Relaxed structures from a DFT study of Ir on Hf's site in HfO2 (P42/nmc)

They can include metastable forms and reference structures, such as a clean host or a free molecule. Learned potentials proposed many of the starting structures, and made any amorphous part.

A periodic cell (Hf19IrO40, charge +7, atomic moments summing to 1.8 μB), relaxed in r2SCAN with forces of up to 0.41 eV/Å left:
60
Lattice="3.5764 7.1528 -5.2019 3.5764 7.1528 5.2019 7.1528 -3.5764 -5.2019" pbc="T T T"
O 10.021 2.887 -7.917
O 9.873 5.99 -7.835
O 7.935 4.436 -7.556
Hf 6.113 4.363 -6.445
Hf 9.615 4.381 -6.442
Hf 9.879 7.869 -6.332
O 6.272 6.209 -5.422
O 6.035 2.583 -5.331
O 9.959 2.686 -5.297
O 13.354 9.973 -5.328
O 10.002 6.017 -5.239
O 8.05 0.929 -5.053
O 8.013 4.315 -5.038
O 4.395 4.512 -5.014
O 11.683 8.038 -4.919
O 8.33 7.941 -4.731
Hf 4.457 6.278 -4.061
Hf 8.179 6.085 -3.968
Hf 7.84 -0.818 -3.921
Hf 8.358 9.837 -3.95
Hf 11.694 9.873 -3.887
Hf 8.034 2.597 -3.823
Hf 4.491 2.732 -3.83
Hf 11.663 6.282 -3.766
O 6.297 6.356 -3.017
O 2.73 2.485 -2.805
O 6.286 2.575 -2.718
O 9.736 2.594 -2.697
O 9.799 6.45 -2.662
O 9.947 9.738 -2.706
O 4.527 4.413 -2.472
O 8.085 0.68 -2.371
O 8.066 4.498 -2.434
O 11.842 8.072 -2.393
O 7.928 11.459 -2.405
O 5.122 8.599 -2.289
O 4.538 0.657 -2.188
O 7.826 8.49 -2.047
O 6.244 6.343 -1.559
Hf 2.585 0.758 -1.43
Hf 6.311 4.201 -1.326
Hf 2.865 4.62 -1.31
Hf 10.061 8.093 -1.312
Hf 9.744 4.642 -1.22
Hf 6.182 11.805 -1.2
Ir 6.315 8.228 -0.966
O 2.924 2.682 -0.412
O 6.278 9.952 -0.198
O 6.378 2.572 -0.136
O 9.725 6.389 -0.035
O 0.908 0.978 0.219
O 4.773 4.561 0.172
O 7.874 4.574 0.222
O 4.917 7.871 0.298
O 7.572 7.893 0.442
O 2.755 2.806 1.058
Hf 4.325 6.141 1.449
Hf 8.083 6.175 1.551
O 6.156 6.243 2.34
O 4.307 8.047 2.812

A periodic cell (Hf19IrO40, charge +7, atomic moments summing to 1.8 μB), relaxed in r2SCAN with forces of up to 0.34 eV/Å left:
60
Lattice="3.5764 7.1528 -5.2019 3.5764 7.1528 5.2019 7.1528 -3.5764 -5.2019" pbc="T T T"
O 9.788 2.791 -7.982
O 9.879 6.051 -7.923
O 7.901 4.388 -7.615
Hf 9.674 4.405 -6.561
Hf 6.183 4.292 -6.548
O 6.116 6.203 -5.599
O 10.129 2.74 -5.386
O 13.301 9.914 -5.408
O 6.257 2.694 -5.3
O 10.047 6.121 -5.287
O 8.152 4.408 -5.065
O 8.121 0.95 -5.008
O 8.073 7.916 -4.995
O 11.723 8.077 -4.994
O 6.267 6.104 -4.118
Hf 4.196 6.19 -4.028
Hf 8.044 9.761 -3.993
Hf 8.086 -0.843 -3.913
Hf 8.089 2.692 -3.873
Hf 8.375 6.122 -3.943
Hf 11.546 9.888 -3.884
Hf 4.633 2.734 -3.789
Hf 11.699 6.536 -3.712
O 9.804 2.583 -2.756
O 2.808 2.691 -2.782
O 6.382 2.757 -2.714
O 9.709 9.637 -2.736
O 6.356 9.668 -2.737
O 9.922 6.443 -2.644
O 8.041 0.766 -2.418
O 4.66 0.892 -2.402
O 4.603 4.637 -2.432
O 8.037 4.676 -2.386
O 8.04 11.588 -2.45
O 11.743 8.135 -2.34
O 7.811 7.652 -2.247
O 4.716 7.785 -2.15
Hf 2.905 0.973 -1.349
Hf 2.836 4.539 -1.274
Ir 6.318 8.099 -1.275
Hf 6.214 11.71 -1.342
Hf 6.397 0.748 -1.218
Hf 6.302 4.301 -1.247
Hf 9.982 8.084 -1.209
Hf 9.709 4.627 -1.105
O 6.082 6.468 -0.381
O 5.77 9.567 -0.341
O 6.32 2.573 -0.162
O 2.734 2.696 -0.182
O 9.779 6.395 -0.052
O 4.619 4.372 0.166
O 7.92 4.581 0.233
O 7.859 8.191 0.194
O 7.758 11.479 0.159
O 0.755 0.93 0.363
Hf 4.448 6.019 1.393
Hf 8.092 6.345 1.391
O 4.34 8.074 1.629
O 6.269 6.369 2.359
O 4.455 8.094 3.114

A periodic cell (Hf19IrO40, charge +6, atomic moments summing to 0.9 μB), relaxed in r2SCAN with forces of up to 0.30 eV/Å left:
60
Lattice="3.5764 7.1528 -5.2019 3.5764 7.1528 5.2019 7.1528 -3.5764 -5.2019" pbc="T T T"
O 9.999 2.92 -7.921
O 9.876 5.96 -7.909
O 7.889 4.468 -7.552
Hf 6.106 4.433 -6.462
Hf 9.566 4.483 -6.459
Hf 9.878 7.943 -6.327
O 6.207 6.287 -5.522
O 6.056 2.651 -5.393
O 13.383 9.954 -5.372
O 9.971 2.824 -5.312
O 9.986 6.107 -5.277
O 8.07 1.008 -5.042
O 7.983 4.427 -5.008
O 4.395 4.559 -5.004
O 11.728 8.041 -4.926
O 8.288 7.999 -4.742
Hf 4.556 6.326 -4.005
Hf 8.381 9.904 -4.022
Hf 7.835 -0.752 -3.941
Hf 4.505 2.825 -3.864
Hf 8.052 6.181 -3.873
Hf 11.746 9.88 -3.907
Hf 8.04 2.713 -3.835
Hf 11.571 6.31 -3.759
O 6.256 5.941 -3.01
O 2.704 2.438 -2.94
O 9.761 2.511 -2.771
O 6.287 2.669 -2.783
O 9.941 9.71 -2.776
O 9.791 6.467 -2.671
O 4.417 4.375 -2.411
O 8.156 4.449 -2.383
O 11.839 8.066 -2.377
O 7.962 11.45 -2.424
O 8.066 0.653 -2.345
O 5.218 8.299 -2.287
O 4.559 0.633 -2.162
O 7.838 8.168 -2.069
Hf 2.6 0.807 -1.482
Hf 6.285 4.406 -1.436
Hf 10.048 8.141 -1.337
Hf 2.818 4.712 -1.25
Hf 6.21 11.82 -1.246
Hf 9.772 4.655 -1.137
Ir 6.365 8.11 -0.902
O 6.406 6.334 -0.517
O 2.843 2.712 -0.45
O 6.415 9.898 -0.398
O 6.372 2.667 -0.22
O 9.73 6.47 -0.054
O 4.653 4.575 0.151
O 0.856 1.025 0.272
O 8.034 4.531 0.271
O 4.895 8.06 0.384
O 7.685 8.066 0.545
O 2.749 2.783 1.032
Hf 4.345 6.215 1.397
Hf 8.063 6.207 1.477
O 6.161 6.282 2.284
O 4.285 8.038 2.841

A periodic cell (Hf19IrO40, charge +6, atomic moments summing to 0.9 μB), relaxed in r2SCAN with forces of up to 0.48 eV/Å left:
60
Lattice="3.5764 7.1528 -5.2019 3.5764 7.1528 5.2019 7.1528 -3.5764 -5.2019" pbc="T T T"
O 9.832 2.806 -8.013
O 9.927 6.09 -7.932
O 7.877 4.489 -7.645
Hf 9.644 4.455 -6.586
Hf 6.13 4.485 -6.471
O 6.012 6.316 -5.601
O 6.057 2.693 -5.45
O 10.062 2.831 -5.391
O 13.321 9.998 -5.416
O 9.943 6.129 -5.311
O 8.098 1.092 -5.094
O 8.003 4.45 -5.098
O 8.05 7.979 -4.977
O 11.808 7.966 -5.028
Hf 8.181 9.853 -4.143
Hf 7.995 -0.681 -4.027
Hf 4.429 6.268 -4
Hf 11.638 9.849 -3.983
Hf 8.142 2.79 -3.862
Hf 8.06 6.188 -3.948
Hf 4.591 2.755 -3.821
Hf 11.518 6.346 -3.71
O 2.719 2.515 -3.054
O 6.225 5.764 -3.133
O 6.317 9.761 -3.026
O 6.387 2.774 -2.862
O 9.756 9.589 -2.88
O 9.888 2.653 -2.827
O 9.706 6.577 -2.712
O 8.072 0.859 -2.461
O 8.084 11.669 -2.493
O 4.66 0.89 -2.386
O 4.432 4.34 -2.4
O 8.215 4.493 -2.416
O 11.785 8.06 -2.415
O 7.371 7.583 -2.324
O 4.687 7.745 -2.105
O 6.315 9.768 -1.573
Hf 6.354 4.357 -1.459
Hf 2.743 0.955 -1.442
Hf 6.268 11.927 -1.355
Hf 2.805 4.614 -1.258
Hf 10.078 8.18 -1.336
Hf 6.386 0.738 -1.236
Hf 9.817 4.698 -1.128
Ir 6.166 7.915 -0.99
O 6.122 6.178 -0.39
O 6.347 2.597 -0.268
O 2.669 2.745 -0.285
O 9.751 6.535 -0.077
O 4.556 4.48 0.141
O 7.968 4.584 0.209
O 7.78 11.577 0.158
O 7.616 8.159 0.254
O 4.911 8.21 0.409
O 0.708 1.018 0.463
Hf 4.487 6.19 1.32
Hf 8.107 6.274 1.424
O 6.263 6.499 2.237
O 4.363 8.278 2.976

A periodic cell (Hf19IrO40, charge -1), relaxed in r2SCAN with forces of up to 0.15 eV/Å left:
60
Lattice="3.5764 7.1528 -5.2019 3.5764 7.1528 5.2019 7.1528 -3.5764 -5.2019" pbc="T T T"
O 9.8 2.754 -8.036
O 8.151 4.655 -7.451
Hf 10.062 4.473 -6.529
Hf 6.424 4.445 -6.414
O 6.506 6.349 -5.662
O 6.228 2.632 -5.5
O 9.994 2.705 -5.507
O 13.356 9.788 -5.465
O 9.86 6.172 -5.372
O 4.637 4.632 -5.06
O 8.031 4.398 -4.862
O 8.26 8.095 -4.871
O 8.207 0.938 -4.839
O 11.574 7.957 -4.791
Hf 4.465 2.793 -4.096
Hf 8.213 -0.939 -3.986
Hf 8.002 6.27 -3.995
Hf 11.678 9.844 -4.018
Hf 8.108 2.672 -3.755
Hf 4.441 6.261 -3.827
Hf 8.179 9.807 -3.834
Hf 4.732 -0.858 -3.742
Hf 11.483 6.213 -3.736
O 6.273 5.84 -3.124
O 6.36 10.236 -3.108
O 10.009 2.633 -2.951
O 6.209 2.713 -2.951
O 6.538 -0.915 -2.76
O 9.67 6.26 -2.761
O 9.979 9.73 -2.835
O 4.286 4.358 -2.48
O 8.359 11.718 -2.481
O 4.665 0.767 -2.267
O 4.721 7.985 -2.308
O 7.904 8.092 -2.309
O 8.119 1.112 -2.185
O 8.099 4.246 -2.204
O 11.63 7.814 -2.215
Hf 2.744 0.885 -1.574
Hf 6.148 4.365 -1.515
Hf 6.497 11.715 -1.513
Hf 9.714 8.025 -1.336
Hf 6.393 0.851 -1.167
Hf 2.638 4.462 -1.209
Hf 9.821 4.502 -1.174
Ir 6.314 8.042 -0.928
O 5.912 6.086 -0.593
O 6.715 9.997 -0.578
O 2.582 2.562 -0.437
O 6.428 2.718 -0.264
O 9.934 6.33 -0.167
O 4.428 4.292 0.144
O 0.809 0.817 0.329
O 8.048 7.985 0.276
O 4.582 8.093 0.281
O 8.194 4.562 0.382
Hf 4.594 6.129 1.099
O 6.348 6.511 2.047
O 6.29 9.577 2.058
O 4.398 8.167 2.943

A periodic cell (Hf19IrO40, charge +6, atomic moments summing to 0.9 μB), relaxed in r2SCAN with forces of up to 0.65 eV/Å left:
60
Lattice="3.5764 7.1528 -5.2019 3.5764 7.1528 5.2019 7.1528 -3.5764 -5.2019" pbc="T T T"
O 9.987 2.872 -7.95
O 9.841 6.038 -7.847
O 7.959 4.445 -7.542
Hf 6.133 4.387 -6.455
Hf 9.667 4.39 -6.463
Hf 9.871 7.877 -6.334
O 6.285 6.22 -5.423
O 6.053 2.608 -5.347
O 9.971 2.675 -5.334
O 10.001 6.038 -5.262
O 13.352 9.984 -5.345
O 8.043 0.917 -5.037
O 8.051 4.324 -5.029
O 4.401 4.541 -4.992
O 11.687 8.046 -4.905
O 8.339 7.946 -4.711
Hf 8.205 6.09 -3.961
Hf 4.463 6.317 -4.023
Hf 7.839 -0.833 -3.889
Hf 4.469 2.74 -3.872
Hf 8.359 9.842 -3.93
Hf 11.696 9.883 -3.885
Hf 8.032 2.598 -3.833
Hf 11.687 6.252 -3.811
O 6.315 6.282 -3.031
O 2.725 2.52 -2.782
O 6.274 2.578 -2.741
O 9.746 2.578 -2.73
O 9.818 6.432 -2.672
O 9.957 9.752 -2.713
O 8.084 0.685 -2.358
O 4.517 4.417 -2.448
O 8.078 4.475 -2.42
O 11.819 8.085 -2.377
O 7.939 11.459 -2.387
O 4.966 8.438 -2.3
O 4.52 0.661 -2.153
O 7.835 8.472 -2.07
O 6.294 6.329 -1.547
Hf 2.583 0.762 -1.422
Hf 6.302 4.196 -1.334
Hf 2.838 4.597 -1.322
Hf 10.04 8.095 -1.314
Hf 9.752 4.644 -1.219
Hf 6.192 11.8 -1.194
Ir 6.308 8.203 -1.003
O 2.924 2.678 -0.381
O 6.268 9.955 -0.226
O 6.372 2.573 -0.147
O 9.734 6.381 -0.042
O 0.914 0.981 0.212
O 4.786 4.558 0.192
O 7.863 4.583 0.235
O 4.892 7.904 0.328
O 7.594 7.938 0.469
O 2.752 2.785 1.09
Hf 4.333 6.162 1.427
Hf 8.063 6.21 1.535
O 6.153 6.227 2.352
O 4.315 8.038 2.822

A periodic cell (Hf19IrO40, charge +3, atomic moments summing to 1.9 μB), relaxed in r2SCAN with forces of up to 0.61 eV/Å left:
60
Lattice="3.5764 7.1528 -5.2019 3.5764 7.1528 5.2019 7.1528 -3.5764 -5.2019" pbc="T T T"
O 9.942 2.91 -8.034
O 9.879 5.983 -8.045
O 7.913 4.412 -7.582
Hf 9.546 4.494 -6.451
O 6.101 6.192 -5.614
O 6.303 2.814 -5.486
O 9.828 2.672 -5.398
O 9.813 6.308 -5.399
O 13.43 9.86 -5.449
O 7.921 8.04 -4.953
O 7.955 0.976 -4.945
O 8.108 4.536 -4.937
O 11.801 8.018 -4.919
Hf 4.454 6.174 -4.078
Hf 7.961 -0.804 -4.009
Hf 4.521 2.644 -3.977
Hf 8.044 9.816 -3.974
Hf 7.975 2.747 -3.944
Hf 8.139 6.309 -3.88
Hf 11.663 9.863 -3.86
Hf 11.655 6.364 -3.781
O 6.198 6.641 -3.035
O 6.149 9.5 -2.952
O 2.762 2.674 -2.895
O 9.809 9.798 -2.909
O 6.259 2.69 -2.808
O 9.693 2.662 -2.777
O 9.886 6.374 -2.82
O 7.849 11.512 -2.481
O 4.574 4.61 -2.444
O 7.999 4.638 -2.383
O 4.431 0.696 -2.308
O 8.005 0.723 -2.346
O 8.135 8.077 -2.321
O 11.742 8.133 -2.344
Ir 6.346 8.029 -1.604
Hf 9.657 11.617 -1.47
Hf 2.824 4.556 -1.367
Hf 6.211 0.84 -1.34
Hf 6.292 4.385 -1.26
Hf 9.788 4.482 -1.309
Hf 2.649 0.937 -1.234
Hf 9.913 8.096 -1.227
Hf 6.157 11.616 -1.247
O 4.501 8.019 -1.07
O 6.561 6.459 -0.498
O 6.445 9.595 -0.4
O 6.259 2.586 -0.257
O 2.699 2.808 -0.294
O 9.932 6.212 -0.285
O 7.905 11.547 0.142
O 7.992 4.448 0.219
O 4.614 4.515 0.165
O 0.965 0.913 0.349
O 8.491 8.034 0.412
O 4.43 8.05 0.454
Hf 8.039 6.261 1.275
Hf 4.288 6.154 1.38
O 6.162 6.102 2.126
O 4.441 8.021 2.866

A periodic cell (Hf19IrO40, charge +5), relaxed in r2SCAN with forces of up to 0.62 eV/Å left:
60
Lattice="3.5764 7.1528 -5.2019 3.5764 7.1528 5.2019 7.1528 -3.5764 -5.2019" pbc="T T T"
O 9.937 2.885 -8.005
O 9.897 5.977 -7.997
O 7.906 4.403 -7.589
Hf 9.541 4.476 -6.455
O 6.074 6.17 -5.625
O 9.857 2.681 -5.368
O 6.284 2.84 -5.446
O 13.407 9.944 -5.413
O 9.844 6.278 -5.337
O 7.96 0.99 -4.954
O 8.111 4.528 -4.953
O 7.888 8.023 -4.938
O 11.836 8.002 -4.925
Hf 4.431 6.182 -4.107
Hf 7.964 -0.798 -4.018
Hf 7.97 2.752 -3.96
Hf 8.048 9.834 -4.033
Hf 4.562 2.673 -3.943
Hf 8.12 6.289 -3.911
Hf 11.644 9.866 -3.845
Hf 11.603 6.381 -3.723
O 6.158 6.716 -3.046
O 6.149 9.387 -3.009
O 2.768 2.654 -2.942
O 9.778 9.786 -2.872
O 6.287 2.65 -2.756
O 9.834 6.376 -2.76
O 9.656 2.688 -2.729
O 4.611 4.597 -2.493
O 7.797 11.506 -2.527
O 8.045 0.662 -2.354
O 7.938 4.687 -2.399
O 4.446 0.643 -2.268
O 8.134 8.061 -2.29
O 11.734 8.114 -2.346
Ir 6.378 8.036 -1.62
Hf 9.628 11.605 -1.499
Hf 2.849 4.583 -1.393
Hf 6.246 0.768 -1.338
Hf 9.739 4.548 -1.335
Hf 2.648 0.935 -1.242
Hf 6.287 4.276 -1.245
Hf 9.927 8.115 -1.18
Hf 6.146 11.763 -1.242
O 4.534 8.035 -1.062
O 6.597 6.551 -0.558
O 6.529 9.518 -0.513
O 2.728 2.833 -0.317
O 6.251 2.518 -0.216
O 9.916 6.213 -0.226
O 4.655 4.545 0.127
O 7.836 11.54 0.108
O 7.926 4.463 0.206
O 1.01 0.927 0.353
O 4.545 8.059 0.405
O 8.495 8.042 0.452
Hf 8.082 6.26 1.331
Hf 4.265 6.168 1.4
O 6.154 6.096 2.085
O 4.412 8.036 2.843

A periodic cell (Hf19IrO40, charge +5), relaxed in r2SCAN with forces of up to 0.59 eV/Å left:
60
Lattice="3.5764 7.1528 -5.2019 3.5764 7.1528 5.2019 7.1528 -3.5764 -5.2019" pbc="T T T"
O 9.968 2.769 -7.975
O 9.796 6.152 -7.86
O 8.06 4.441 -7.527
Hf 6.23 4.387 -6.473
Hf 9.93 4.408 -6.488
Hf 9.874 7.894 -6.37
O 9.937 2.63 -5.362
O 6.29 6.214 -5.447
O 13.351 10.007 -5.354
O 6.112 2.654 -5.323
O 9.987 6.092 -5.288
O 8.003 0.895 -5.003
O 8.071 4.342 -5.01
O 4.363 4.512 -4.932
O 11.732 8.047 -4.879
O 8.301 7.954 -4.756
Hf 8.183 6.095 -3.989
Hf 4.466 6.33 -4.014
Hf 7.837 -0.869 -3.866
Hf 8.044 2.623 -3.89
Hf 8.352 9.825 -3.904
Hf 11.694 9.901 -3.857
Hf 4.5 2.699 -3.819
Hf 11.641 6.261 -3.815
O 6.305 6.267 -3.044
O 2.693 2.579 -2.799
O 6.319 2.564 -2.731
O 9.747 2.581 -2.743
O 9.787 6.43 -2.697
O 9.964 9.789 -2.7
O 4.532 4.379 -2.373
O 8.07 4.486 -2.403
O 8.126 0.622 -2.314
O 11.727 8.064 -2.348
O 4.691 8.285 -2.296
O 7.966 11.478 -2.345
O 4.501 0.781 -2.19
O 7.866 8.521 -2.092
O 6.34 6.374 -1.505
Hf 2.586 0.778 -1.405
Hf 2.765 4.567 -1.367
Hf 6.308 4.191 -1.305
Hf 9.764 4.622 -1.253
Hf 9.936 8.09 -1.266
Hf 6.221 11.802 -1.188
Ir 6.294 8.169 -1.013
O 2.92 2.691 -0.363
O 6.233 9.899 -0.295
O 6.383 2.558 -0.135
O 9.765 6.319 -0.065
O 0.95 0.968 0.188
O 4.843 4.562 0.248
O 7.838 4.596 0.253
O 4.721 7.891 0.263
O 7.731 7.967 0.427
O 2.748 2.802 1.11
Hf 4.336 6.166 1.414
Hf 8.055 6.234 1.513
O 6.173 6.247 2.349
O 4.33 8.053 2.817

A periodic cell (Hf47IrO96, charge -1), relaxed in r2SCAN:
144
Lattice="0 -7.1528 10.4038 7.1528 -10.7293 0 7.1528 10.7293 0" pbc="T T T"
O 4.462 -6.274 0.296
O 8.023 -6.269 0.263
O 4.483 -2.685 0.257
O 8.027 -2.691 0.302
O 11.655 -2.692 0.304
O 0.908 0.884 0.277
O 4.469 0.899 0.279
O 8.072 0.874 0.293
O 11.615 0.887 0.293
O 4.497 4.453 0.259
O 8.053 4.462 0.293
O 8.028 8.05 0.263
Hf 8.081 -8.07 1.282
Hf 4.485 -4.458 1.278
Hf 8.029 -4.5 1.284
Hf 11.641 -4.502 1.282
Hf 0.942 -0.892 1.29
Hf 4.431 -0.887 1.279
Hf 8.03 -0.9 1.316
Hf 11.653 -0.903 1.31
Hf 4.411 2.673 1.296
Hf 8.012 2.663 1.303
Hf 11.634 2.664 1.318
Hf 8.022 6.274 1.287
O 9.819 -7.695 2.176
O 2.688 -1.256 2.166
O 6.307 -8.093 2.304
O 2.681 -4.545 2.273
O 6.257 -4.472 2.286
O 9.834 -4.396 2.276
O 9.841 -0.855 2.293
O 6.208 -0.847 2.304
O 13.47 -0.831 2.302
O 6.193 2.612 2.297
O 9.823 2.64 2.291
O 6.252 6.25 2.283
O 8.222 -9.821 2.905
O 4.479 -6.327 2.889
O 7.999 -6.151 2.891
O 0.854 -2.793 2.878
O 4.517 -2.785 2.876
O 8.034 -2.613 2.897
O 11.65 -2.607 2.894
O 4.282 0.874 2.909
O 8.004 0.886 2.903
O 11.658 0.906 2.899
O 8.013 4.403 2.884
O 4.496 4.565 2.881
Hf 6.378 -9.826 3.82
Hf 9.819 -6.208 3.805
Hf 2.694 -2.738 3.795
Hf 6.126 0.881 3.817
Hf 2.66 -6.276 3.854
Hf 6.247 -6.261 3.923
Hf 6.259 -2.676 3.921
Hf 9.851 -2.667 3.862
Hf 13.434 -2.673 3.934
Hf 9.831 0.894 3.884
Hf 6.233 4.459 3.931
Ir 2.671 0.891 4.303
O 2.474 -1.073 4.826
O 6.316 -11.569 4.899
O 6.286 -8.077 4.911
O 9.981 -7.868 4.862
O 2.638 -4.512 4.892
O 6.243 -4.465 4.902
O 13.402 -4.476 4.886
O 9.861 -4.432 4.906
O 6.215 -0.863 4.915
O 9.808 -0.914 4.894
O 6.18 2.622 4.899
O 9.859 2.7 4.887
O 4.406 -9.843 5.489
O 8.13 -9.799 5.522
O 4.511 -6.262 5.487
O 8.015 -6.236 5.494
O 11.746 -6.208 5.522
O 0.748 -2.741 5.519
O 4.473 -2.692 5.478
O 8 -2.677 5.495
O 11.669 -2.648 5.488
O 4.362 0.853 5.528
O 8.11 0.898 5.492
O 7.986 4.426 5.477
Hf 8.059 -11.677 6.461
Hf 4.459 -8.066 6.467
Hf 8.03 -7.997 6.524
Hf 11.604 -7.998 6.467
Hf 0.877 -4.515 6.476
Hf 4.481 -4.481 6.487
Hf 8.058 -4.451 6.502
Hf 11.628 -4.43 6.489
Hf 4.513 -0.942 6.535
Hf 8.078 -0.877 6.479
Hf 11.637 -0.866 6.502
Hf 8.031 2.65 6.5
O 9.839 -11.657 7.474
O 6.258 -11.608 7.501
O 9.833 -8.06 7.493
O 2.68 -8.027 7.482
O 6.248 -8.035 7.506
O 2.675 -4.461 7.475
O 6.268 -4.464 7.503
O 9.846 -4.502 7.503
O 13.404 -4.471 7.515
O 6.292 -0.917 7.51
O 9.845 -0.871 7.501
O 6.25 2.651 7.501
O 8.044 -13.399 8.084
O 4.476 -9.82 8.075
O 8.048 -9.828 8.105
O 0.876 -6.257 8.077
O 8.049 -6.282 8.098
O 11.617 -6.3 8.096
O 4.472 -6.23 8.083
O 4.487 -2.679 8.08
O 8.078 -2.706 8.094
O 11.618 -2.686 8.094
O 4.476 0.837 8.109
O 8.049 0.905 8.08
Hf 6.263 -13.43 9.096
Hf 2.689 -9.843 9.082
Hf 6.265 -9.844 9.1
Hf 9.836 -9.843 9.091
Hf 2.674 -6.26 9.058
Hf 6.253 -6.27 9.098
Hf 9.836 -6.277 9.121
Hf 13.393 -6.266 9.095
Hf 2.684 -2.686 9.07
Hf 6.287 -2.699 9.101
Hf 9.847 -2.697 9.128
Hf 6.257 0.9 9.107
O 6.244 -15.215 10.105
O 6.245 -11.637 10.097
O 9.838 -11.64 10.086
O 9.849 -8.072 10.104
O 2.694 -8.035 10.061
O 6.264 -8.047 10.106
O 13.391 -8.041 10.105
O 2.676 -4.485 10.064
O 6.311 -4.488 10.101
O 9.833 -4.484 10.11
O 6.275 -0.907 10.099
O 9.837 -0.89 10.091

A periodic cell (Hf47IrO96, charge +1, atomic moments summing to 1.9 μB), relaxed in r2SCAN:
144
Lattice="0 -7.1528 10.4038 7.1528 -10.7293 0 7.1528 10.7293 0" pbc="T T T"
O 8.046 -6.238 0.247
O 4.485 4.49 0.246
O 4.475 -6.28 0.295
O 4.482 -2.698 0.256
O 8.013 -2.671 0.301
O 11.692 -2.676 0.302
O 0.945 0.902 0.332
O 4.437 0.901 0.331
O 8.052 0.878 0.285
O 11.651 0.891 0.28
O 8.049 4.447 0.293
O 8.047 8.029 0.255
Hf 8.101 -8.009 1.271
Hf 4.497 -4.471 1.283
Hf 8.035 -4.475 1.278
Hf 11.652 -4.476 1.278
Hf 0.951 -0.923 1.271
Hf 4.428 -0.918 1.278
Hf 8.011 -0.888 1.316
Hf 11.67 -0.887 1.305
Hf 4.422 2.728 1.269
Hf 8.012 2.654 1.31
Hf 11.661 2.66 1.315
Hf 8.032 6.255 1.286
O 9.838 -7.706 2.191
O 2.689 -1.246 2.189
O 6.337 -8.15 2.322
O 2.689 -4.529 2.302
O 6.268 -4.471 2.3
O 9.843 -4.418 2.296
O 9.843 -0.855 2.287
O 6.195 -0.797 2.33
O 13.493 -0.778 2.319
O 6.186 2.562 2.316
O 9.836 2.643 2.293
O 6.26 6.255 2.308
O 4.508 -6.344 2.889
O 8.011 -6.173 2.879
O 0.86 -2.777 2.873
O 4.52 -2.775 2.877
O 8.028 -2.599 2.891
O 11.661 -2.59 2.891
O 8.027 0.891 2.892
O 11.653 0.901 2.888
O 8.016 4.384 2.888
O 4.514 4.548 2.875
O 8.293 -9.826 3.024
O 4.237 0.864 3.02
Hf 9.835 -6.165 3.808
Hf 2.691 -2.785 3.807
Hf 9.841 0.893 3.844
Hf 6.319 -9.833 3.869
Hf 2.682 -6.317 3.859
Hf 6.271 -6.26 3.925
Hf 6.257 -2.685 3.922
Hf 13.437 -2.683 3.925
Hf 9.846 -2.627 3.86
Hf 6.207 0.888 3.871
Hf 6.244 4.468 3.928
Ir 2.689 0.891 4.284
O 9.918 -7.998 4.777
O 2.615 -0.945 4.776
O 6.414 -11.602 4.917
O 6.373 -8.061 4.935
O 2.686 -4.563 4.887
O 6.27 -4.471 4.916
O 13.423 -4.472 4.919
O 9.851 -4.384 4.891
O 6.164 -0.883 4.936
O 9.832 -0.867 4.915
O 9.867 2.649 4.91
O 6.13 2.656 4.921
O 4.561 -9.848 5.459
O 4.535 -6.294 5.493
O 8.126 -6.237 5.489
O 11.603 -6.215 5.492
O 0.939 -2.728 5.482
O 4.414 -2.704 5.478
O 8.011 -2.648 5.487
O 11.69 -2.632 5.486
O 7.987 0.901 5.461
O 8.003 4.418 5.487
O 8.226 -9.812 5.571
O 4.313 0.87 5.566
Hf 8.025 -11.695 6.513
Hf 4.47 -8.08 6.487
Hf 11.664 -7.982 6.521
Hf 0.901 -4.515 6.49
Hf 4.48 -4.505 6.494
Hf 8.071 -4.432 6.495
Hf 11.631 -4.424 6.491
Hf 8.073 -0.866 6.49
Hf 11.627 -0.866 6.519
Hf 8.061 2.65 6.518
Hf 8.006 -7.981 6.561
Hf 4.537 -0.964 6.556
O 9.844 -11.652 7.463
O 6.255 -11.618 7.522
O 2.698 -8.022 7.493
O 6.233 -8.03 7.54
O 9.848 -8.038 7.468
O 6.279 -4.455 7.505
O 9.853 -4.516 7.505
O 13.414 -4.457 7.514
O 2.688 -4.435 7.485
O 6.311 -0.912 7.535
O 9.843 -0.865 7.506
O 6.281 2.676 7.526
O 8.038 -13.377 8.071
O 4.473 -9.833 8.068
O 8.04 -9.81 8.111
O 8.04 -6.303 8.096
O 11.649 -6.301 8.089
O 0.901 -6.234 8.099
O 4.476 -6.205 8.105
O 8.092 -2.716 8.088
O 11.613 -2.687 8.088
O 4.505 -2.648 8.075
O 4.497 0.865 8.109
O 8.066 0.911 8.07
Hf 6.258 -13.422 9.096
Hf 2.692 -9.86 9.097
Hf 6.26 -9.832 9.118
Hf 9.844 -9.821 9.073
Hf 6.258 -6.262 9.119
Hf 9.849 -6.275 9.096
Hf 13.418 -6.256 9.119
Hf 2.689 -6.248 9.101
Hf 6.304 -2.697 9.096
Hf 9.851 -2.715 9.137
Hf 2.694 -2.649 9.057
Hf 6.274 0.896 9.121
O 6.273 -15.198 10.122
O 6.246 -11.632 10.114
O 9.844 -11.598 10.087
O 9.871 -8.064 10.097
O 2.689 -8.049 10.071
O 6.244 -8.042 10.132
O 13.443 -8.04 10.12
O 6.274 -4.475 10.118
O 9.842 -4.498 10.111
O 2.692 -4.448 10.064
O 6.29 -0.908 10.119
O 9.84 -0.908 10.107
